Computed values

formula	symmetry	case	theory	result
CdAsP	Pna21, No. 33	-	r²SCAN	density ρ 4.73 g/cm^3; ΔE vs. competing phases 27 meV/atom; cohesive energy 2.59 eV atom⁻¹
AlHS	Pnnm, No. 58	-	HSE06	theoretical smallest direct gap 4.42 eV
YAgGa	C2/m	-	r²SCAN	bulk modulus 83 GPa
Cd6MnO8	Fm-3m	-	r²SCAN	modulus of rigidity (G) 51 GPa; Young's modulus 136 GPa
Cu11Ga3(051) surface	Amm2, No. 38	-	r²SCAN	E_surf 1.40 J/m²
SrCa2O3	P-3m1, No. 164	-	HSE06	theoretical smallest direct gap 5.29 eV
Zr4CuP	P4/mcc, No. 124	-	r²SCAN	density ρ 6.75 g/cm^3; ΔE vs. competing phases 65 meV/atom; cohesive energy 5.63 eV atom⁻¹; DOS at EF 0.81 per eV per atom
La2MgHfO6	R-3, No. 148	-	PBEsol ΔSCF, scaled to measurement	estimated lowest 4f→5d absorption energy of Ce³⁺ 3.69 eV
Ta2Be3	Cmcm, No. 63	-	r²SCAN	formation energy -0.21 eV atom⁻¹
Fe6Ga	R-3m	-	r²SCAN	average volume per atom 11.9 Å3/atom
Mg4PtCu(332) surface	I422, No. 97	-	r²SCAN	E_surf 1.13 J/m²
2H-tungsten(IV) selenide	-	-	DD-r2SCANH with spin-orbit coupling	smallest vertical gap relative to the band gap Eg, both from DD-r2SCANH 0.29 eV
manganese tetraboride(101) surface	Pnnm, No. 58	-	r²SCAN	E_vac − EF 4.92 eV
Pb2Cu(BO3)2	P21/c, No. 14	-	r²SCAN	bulk modulus 60 GPa
Sn4SbTe3	I4/mmm	(001) surface	r²SCAN	r2SCAN Ead(OH) 0.28 eV; r2SCAN Ead(OOH) 3.80 eV; E_ads(OH) − E_ads(OOH) (r2SCAN) -3.517 eV
NaTaO2	P63/mmc, No. 194	-	r²SCAN	bulk modulus 172 GPa